Simulation summary

Task: estimate the DFT (r2SCAN) result for orthorhombic Au2Ag4In3Sn (Amm2).
Answer: density 10.60 g/cm³, mean distance to the nearest neighbour 2.834 Å, lattice constant a 5.202 Å, lattice constant b 5.224 Å, mean distance from In to its 10 nearest neighbours 3.041 Å and mean distance from Sn to its 10 nearest neighbours 3.059 Å

Q: What does hybrid DFT (HSE06) give for Y2Ag2ZrTiS8 (C2/m)?
A: The onset of strong absorption (10 per μm) is 2.543 eV, the reflectance at 589 nm is 25.49 %, the refractive index at 589 nm is 3.017, the extinction coefficient at 589 nm is 0.243, the refractive index at 193 nm is 2.169 and the extinction coefficient at 193 nm is 1.217.

Task: estimate the hybrid DFT (HSE06) result for a neutral Zn self-interstitial (Zn(i)) in tetragonal Mg3Cd3Zn2S8 (P-4) (32-atom supercell).
Answer: calculated widest gap near the Fermi level 1.512 eV and calculated gap between filled and empty levels 1.015 eV

Task: estimate the hybrid DFT (HSE06) result for the neutral Al vacancy (V(Al)) in hexagonal Zn7Al (P-6m2) (48-atom supercell).
Answer: density of states within about 0.4 eV of the Fermi level 0.183 states/eV per atom

Task: estimate the hybrid DFT (HSE06) result for the (11-20) surface of hexagonal Ta2NbVN4 (P-6m2) (5.8 Å thick film) (remark: doubtful).
Answer: work function 4.24 eV

Q: What does hybrid DFT (HSE06) give for a neutral Zn vacancy (next to 3 S and 1 Se) in CdZn3S3Se (Pma2) (32-atom cell) (remark: doubtful: the moment doesn't fit the electron count, so bands are partly filled on this k-mesh)?
A: The calculated widest gap near the Fermi level is 2.178 eV, the calculated gap between filled and empty levels is 0.000 eV, the net spin moment of the cell is 0.750 μB and the largest spin moment on one atom is 0.285 μB.

Q: What does DFT-PBEsol give for the neutral Nb vacancy (V(Nb)) in tetragonal NbMo5Pt2 (P-4m2) (32-atom supercell)?
A: The density of states within about 0.4 eV of the Fermi level is 1.012 states/eV per atom.

Q: What does r2SCAN+SOC give for the (010) surface of orthorhombic Ag2SbS3 (Imm2) (11.8 Å thick film) (remark: doubtful)?
A: The work function is 5.46 eV.

Q: What does PBEsol+DMFT give for the (100) surface of LaRhSi2 (P21/m) (8.8 Å film)?
A: The largest lasting moment of a d shell in the paramagnet is 0.000 μB, the largest instantaneous moment of a d shell is 1.182 μB and the mass enhancement of the quasiparticles is 1.020.

Task: estimate the DFT (r2SCAN) result for Bi substituting for Hg in Cd3HgS2Te2 (Amm2) (1 in 4).
Answer: lattice constant a 4.410 Å, lattice constant b 9.056 Å, lattice constant c 12.29 Å, mean distance from the doped site to its 4 nearest neighbours 2.894 Å and change in volume per atom 1.758 %

Q: What does DFT (r2SCAN) give for the (110) surface of L21 Co2MnGa (8.0 Å thick film) (remark: doubtful)?
A: The work function is 4.70 eV.

Task: estimate the DFT-PBEsol result for monoclinic Y4SeS3Te2 (C2).
Answer: mean electronic relative permittivity 7.462 and long-wavelength refractive index (mean over directions) 2.732

Q: What does DFT (r2SCAN) give for an Ag-on-Cu substitution (Ag(Cu)) (site 1 of 2) in tetragonal RhCu3 (I4/mmm) (1 of 24 replaced)?
A: The density of states within about 0.4 eV of the Fermi level is 0.808 states/eV per atom.

Task: estimate the optB88-vdW result for a Ta-on-Sc substitution (Ta(Sc)) in cubic ScNi2In (Fm-3m) (1 of 8 replaced).
Answer: density of states within about 0.4 eV of the Fermi level 0.672 states/eV per atom

Task: estimate the DFT (r2SCAN) result for a Hg-on-Al substitution (Hg(Al)) (site 3 of 3) in orthorhombic La2CoAl8 (Cmmm) (1 of 24 replaced).
Answer: density of states within about 0.4 eV of the Fermi level 0.342 states/eV per atom

Task: estimate the DFT-PBEsol result for the (010) surface of orthorhombic Mn2Fe3Al3 (Immm) (5.9 Å thick film) (remark: doubtful).
Answer: mean distance to the nearest neighbour 2.361 Å, distance between the film's outermost nuclei 4.216 Å and shortest distance between two atoms 2.250 Å

Q: What does DFT (LDA) give for the (101) surface of tetragonal zinc silicate (Zn2SiO4) (I-42m) (8.1 Å thick film)?
A: The electron affinity is 4.57 eV.

Q: What does optB88-vdW give for the (110) surface of monoclinic Ti4TaAl5 (P2/m) (5.2 Å thick film)?
A: The density of states within about 0.2 eV of the Fermi level is 1.358 states/eV per atom.

Task: estimate the DFT (r2SCAN) result for a neutral Ir-on-Co antisite (site 1 of 3) in Mo2Ir3Co3 (Pm) (32-atom cell).
Answer: mean outward shift of the defect site's first shell of neighbours 0.029 Å and largest shift of a host atom 0.046 Å

Q: What does vdW-DF-cx give for a neutral Se self-interstitial (Se(i)) in orthorhombic W2TiMoSe8 (Pmm2) (24-atom supercell, referenced to the pure elements) (remark: doubtful: it includes the strain energy of another functional's geometry)?
A: The formation energy is 2.94 eV.

Task: estimate the v2-sregTM result for a neutral N self-interstitial (N(i)) in hexagonal Sc2SnN (P63/mmc) (32-atom supercell).
Answer: density of states within about 0.4 eV of the Fermi level 0.346 states/eV per atom

Q: What does DFT-PBEsol give for orthorhombic Sc3As2 (Pnma)?
A: The volume is 19.8 Å³/atom.
In experiments on Sc3As2 (Pnma), the volume is 20.49 Å³/atom (diffraction).

Q: What does DFT-PBEsol give for the neutral As vacancy (V(As)) (site 1 of 4) in monoclinic In4GaAs4Sb (Cm) (30-atom supercell, referenced to the pure elements) (remark: doubtful)?
A: The formation energy is 2.31 eV.

Task: estimate the DFT-PBEsol result for an As-on-Ge substitution (As(Ge)) in cadmium germanium phosphide chalcopyrite (1 of 8 replaced).
Answer: substitution energy 1.34 eV